Calculated properties

Task: estimate the DFT (PBEsol) result for In$_{3}$AsSb$_{2}$ [P$\bar{3}$m1].
Answer: unit-cell edge length a 4.122 Å, c 10.54 Å, mass density 7.097 g/cc, mean NN distance 2.916 Å and shortest interatomic distance 2.840 Å

Q: What does DFT (PBEsol) give for SnGe$_{2}$SSe$_{2}$ [P3m1]?
A: The unit-cell edge length a is 3.958 Å, the c is 9.911 Å, the mass density is 5.606 g/cc, the mean NN distance is 2.706 Å and the shortest interatomic distance is 2.689 Å.

Q: What does DFT (PBE) give for Mn substituting for Cu (site 2 of 2) in Co3Cu3Cd2N2 [P-4m2] (16.7% Mn)?
A: The unit-cell edge length a is 3.871 Å, the c is 7.925 Å, the ⟨d⟩ from the doped site to its 2 NNs is 1.894 Å and the ΔV$_{atom}$/V$_{atom}$ is -0.178 %.

Experimentally, Ge (P63/mmc) has a = 3.99, c = 13.107 Å (4-layer polytype, powder X-ray diffraction refinement).
Q: What does DFT (PBE) give for 4H-germanium?
A: The unit-cell edge length a is 4.073 Å and the c is 13.35 Å.

Q: What does DFT (PBE) give for phosphorus substituting for nitrogen (PN) (next to 2 Hf and 4 Ti) in ordered Hf$_{0.2}$Ti$_{0.8}$N [C2/m] (1 in 15)?
A: The unit-cell edge length a is 10.22 Å, the unit-cell edge length b is 3.103 Å, the c is 7.590 Å, the ⟨d⟩ from the doped site to its 6 NNs is 2.374 Å and the ΔV$_{atom}$/V$_{atom}$ is 4.160 %.

Q: What does DFT (PBEsol) give for manganese substituting for titanium (MnTi) (8-fold site) in HfTi$_{2}$NiSi$_{4}$ [Pm] (25% Mn)?
A: The unit-cell edge length a is 4.843 Å, the unit-cell edge length b is 3.804 Å, the c is 6.370 Å, the ⟨d⟩ from the doped site to its 8 NNs is 2.588 Å and the ΔV$_{atom}$/V$_{atom}$ is -2.264 %.

Q: What does DFT (PBEsol) give for arsenic substituting for silicon (AsSi) (next to 1 Ge and 3 Si) in ordered Sn$_{0.25}$Ge$_{0.375}$Si$_{0.375}$ [P3m1] (8.33% As)?
A: The unit-cell edge length a is 4.123 Å, the c is 13.39 Å, the ⟨d⟩ from the doped site to its 4 NNs is 2.541 Å and the ΔV$_{atom}$/V$_{atom}$ is 0.682 %.

Task: estimate the DFT (PBE) result for Ge substituting for As (site 2 of 4) in GaAl4PAs4 [R3m] (1 in 16).
Answer: unit-cell edge length a 4.015 Å, c 49.49 Å, ⟨d⟩ from the doped site to its 4 NNs 2.475 Å and ΔV$_{atom}$/V$_{atom}$ 0.189 %

Q: What does DFT-LDA give for ordered Mg$_{0.5}$Hg$_{0.5}$Se [P3m1]?
A: The unit-cell edge length a is 4.243 Å, the c is 6.837 Å, the mass density is 5.965 g/cc, the mean NN distance is 2.572 Å and the shortest interatomic distance is 2.553 Å.

Task: estimate the DFT (PBEsol) result for a 2D form of hafnium diselenide.
Answer: unit-cell edge length a 3.617 Å and thickness between the outermost atoms 3.347 Å

Q: What does DFT (PBEsol) give for a slab model of the (100) surface of TiNbO$_{4}$ (about 13 Å thick ({110} on the underlying tetragonal axes))?
A: The unit-cell edge length a is 2.952 Å, the unit-cell edge length b is 6.759 Å, the mean NN distance is 1.906 Å and the thickness between the outermost atoms is 12.78 Å.

Q: What does DFT (PBE) give for FeCo$_{3}$B$_{2}$ [Fmm2]?
A: The unit-cell edge length a is 4.221 Å, the unit-cell edge length b is 7.140 Å and the c is 7.020 Å.

Q: What does DFT (PBE) give for Sr$_{2}$VTaO$_{6}$ [P4/mmm]?
A: The unit-cell edge length a is 5.665 Å, the c is 3.985 Å, the mass density is 6.533 g/cc, the mean NN distance is 2.154 Å and the mean Sr–neighbor distance (12 nearest neighbors) is 2.828 Å.

Q: What does DFT (PBEsol) give for Bi substituting for Si in Pt2Si [I4/mmm] (1 in 8)?
A: The unit-cell edge length a is 3.938 Å, the c is 6.202 Å, the ⟨d⟩ from the doped site to its 8 NNs is 2.705 Å and the ΔV$_{atom}$/V$_{atom}$ is 4.832 %.

Task: estimate the DFT (PBEsol) result for Zr substituting for Ti in HfTiN2 [P4/mmm] (12.5% Zr).
Answer: unit-cell edge length a 3.106 Å, c 4.388 Å, ⟨d⟩ from the doped site to its 6 NNs 2.248 Å and ΔV$_{atom}$/V$_{atom}$ 1.335 %

Task: estimate the DFT (PBEsol) result for ruthenium substituting for nickel (RuNi) in CoNi$_{3}$Si$_{8}$ [Pm$\bar{3}$m] (1 in 12).
Answer: unit-cell edge length a 5.372 Å, ⟨d⟩ from the doped site to its 8 NNs 2.393 Å and ΔV$_{atom}$/V$_{atom}$ 0.894 %

Q: What does DFT (PBE) give for bismuth substituting for osmium (BiOs) in lithium osmate [R$\bar{3}$c] (1 in 8)?
A: The unit-cell edge length a is 5.167 Å, the c is 13.54 Å, the ⟨d⟩ from the doped site to its 6 NNs is 2.227 Å and the ΔV$_{atom}$/V$_{atom}$ is 3.126 %.

Task: estimate the DFT (PBEsol) result for fluorine on a lattice site (FC) in diamond (carbon) (1 in 32).
Answer: unit-cell edge length a 3.597 Å, ⟨d⟩ from the doped site to its 4 NNs 1.863 Å and ΔV$_{atom}$/V$_{atom}$ 3.749 %

Q: What does PBE+D3(BJ) give for indium substituting for molybdenum (InMo) (next to 5 S and 1 Se) in W$_{2}$Mo$_{2}$S$_{5}$Se$_{3}$ [Cm] (1 in 4)?
A: The unit-cell edge length a is 25.13 Å, the unit-cell edge length b is 3.285 Å, the c is 5.664 Å, the ⟨d⟩ from the doped site to its 6 NNs is 2.574 Å and the ΔV$_{atom}$/V$_{atom}$ is 3.619 %.

Task: estimate the DFT (PBEsol) result for In2GaAlSe6 [R3].
Answer: unit-cell edge length a 6.687 Å, c 17.91 Å, mass density 5.749 g/cc, mean NN distance 2.585 Å and mean In–neighbor distance (6 nearest neighbors) 2.745 Å

Q: What does DFT (PBE) give for a 2D form of Fe$_{2}$AsI?
A: The unit-cell edge length a is 3.631 Å and the thickness between the outermost atoms is 3.652 Å.

Task: estimate the DFT (PBEsol) result for bismuth substituting for germanium (BiGe) (site 3 of 9) in ordered Si$_{0.25}$Ge$_{0.75}$ [P3m1] (1 in 36).
Answer: unit-cell edge length a 3.980 Å, c 19.59 Å, ⟨d⟩ from the doped site to its 4 NNs 2.688 Å and ΔV$_{atom}$/V$_{atom}$ 1.853 %

Task: estimate the DFT (PBEsol) result for Mn substituting for Al in Al2CoCu [P4/mmm] (6.25% Mn).
Answer: unit-cell edge length a 2.847 Å, c 5.931 Å, ⟨d⟩ from the doped site to its 14 NNs 2.657 Å and ΔV$_{atom}$/V$_{atom}$ 0.105 %

Q: What does r2SCAN meta-GGA give for CsKHCl [P4mm]?
A: The unit-cell edge length a is 4.414 Å and the c is 7.007 Å.

Task: estimate the r2SCAN meta-GGA result for Li substituting for Pb (site 2 of 2) in Pb3SSe2 [C2/m] (1 in 15).
Answer: unit-cell edge length a 7.445 Å, unit-cell edge length b 12.84 Å, c 4.272 Å, ⟨d⟩ from the doped site to its 6 NNs 2.985 Å and ΔV$_{atom}$/V$_{atom}$ -2.597 %

Task: estimate the DFT (PBE) result for gallium substituting for aluminum (GaAl) (site 3 of 4) in InAl$_{2}$N$_{3}$ [P3m1] (1 in 12).
Answer: unit-cell edge length a 3.273 Å, c 16.04 Å, ⟨d⟩ from the doped site to its 4 NNs 2.012 Å and ΔV$_{atom}$/V$_{atom}$ 0.519 %

Q: What does DFT (PBEsol) give for Au substituting for Mg (site 2 of 2) in Mg2Cd3Zn3O8 [P3m1] (16.7% Au)?
A: The unit-cell edge length a is 3.380 Å, the c is 21.96 Å, the ⟨d⟩ from the doped site to its 4 NNs is 2.219 Å and the ΔV$_{atom}$/V$_{atom}$ is 1.183 %.

Task: estimate the PBE+D3(BJ) result for chlorine substituting for selenium (ClSe) (next to 3 Mo) in ordered W$_{0.5}$Mo$_{0.5}$Se$_{2}$ [P$\bar{6}$m2] (6.25% Cl).
Answer: unit-cell edge length a 3.265 Å, c 12.72 Å, ⟨d⟩ from the doped site to its 3 NNs 2.499 Å and ΔV$_{atom}$/V$_{atom}$ -0.838 %

Task: estimate the DFT (PBE) result for tin substituting for arsenic (SnAs) (site 3 of 6) in In$_{5}$AlAs$_{6}$ [Cm] (8.33% Sn).
Answer: unit-cell edge length a 22.66 Å, unit-cell edge length b 4.369 Å, c 7.485 Å, ⟨d⟩ from the doped site to its 4 NNs 2.765 Å and ΔV$_{atom}$/V$_{atom}$ 2.261 %

Q: What does DFT (PBEsol) give for germanium substituting for silicon (GeSi) (9-fold site) in pentatantalum trisilicide [Fmmm] (1 in 12)?
A: The unit-cell edge length a is 9.208 Å, the unit-cell edge length b is 9.214 Å, the c is 11.84 Å, the ⟨d⟩ from the doped site to its 9 NNs is 2.605 Å and the ΔV$_{atom}$/V$_{atom}$ is 0.385 %.

Task: estimate the DFT (PBEsol) result for ordered FeTe$_{0.5}$Se$_{0.5}$ [R$\bar{3}$m] (remark: doubtful).
Answer: unit-cell edge length a 3.644 Å, c 16.44 Å, mass density 8.385 g/cc, mean NN distance 2.414 Å and shortest interatomic distance 2.286 Å

Q: What does rVV10 give for Sb substituting for W in WMoTe4 [P21/m] (1 in 4)?
A: The unit-cell edge length a is 6.471 Å, the unit-cell edge length b is 3.624 Å, the c is 14.32 Å, the ⟨d⟩ from the doped site to its 8 NNs is 3.025 Å and the ΔV$_{atom}$/V$_{atom}$ is 3.321 %.